First-principles data

## half-Heusler MnPtSn (space group F-43m)
r2SCAN meta-GGA results
bulk modulus: 115 GPa

## CsK2Si2NH4F20 (space group P21)
r2SCAN meta-GGA results
bulk modulus: 9 GPa

## Sc3ZrO6 (space group P21/m)
r2SCAN meta-GGA results
bulk modulus: 200 GPa

## PdV2S4 (space group C2/m)
r2SCAN meta-GGA results
bulk modulus: 86 GPa

## La2ThSi3O11 (space group Pn-3)
r2SCAN meta-GGA results
bulk modulus: 179 GPa

## Ti5Mn3Co2 (space group R-3m)
r2SCAN meta-GGA results
bulk modulus: 197 GPa

## LiMgGeNbO6 (space group R3)
GGA-PBEsol results
bulk modulus: 165 GPa

## LaMn3Au2 (space group P6/mmm)
r2SCAN meta-GGA results
bulk modulus: 87 GPa

## Ca2MnTc3O9 (space group Pnma)
r²SCAN+U results
bulk modulus: 194 GPa

## Sc7Zr2S11 (space group P-1)
r²SCAN+rVV10 results
bulk modulus: 89 GPa

## cristobalite-type BAsO4
r2SCAN meta-GGA results
bulk modulus: 58 GPa
observed: bulk modulus = 49 GPa (powder, high-pressure X-ray diffraction)

## TiB4 (space group P63/mmc)
r2SCAN meta-GGA results
bulk modulus: 225 GPa

## Fe2TaAl (space group Cm)
r2SCAN meta-GGA results
bulk modulus: 170 GPa

## LuMoO4 (space group C2/c)
r²SCAN+U results
bulk modulus: 175 GPa

## W2Mo6OsC9 (space group P-62m)
r2SCAN meta-GGA results
bulk modulus: 382 GPa

## Tl2YOsO7 (space group Cmmm)
r2SCAN meta-GGA results
bulk modulus: 168 GPa